Cu2ZnSnSe4 (I-42m), on the r2SCAN structure by HSE06 with spin-orbit coupling => computed band-gap energy 0.53 eV [observed: Cu2ZnSnSe4 (I-4): band gap 1.0 eV]
AlB2-type TaB2 (P6/mmm) by rev-vdW-DF2 => elastic constant C33 441 GPa, elastic constant C44 212 GPa, elastic constant C66 229 GPa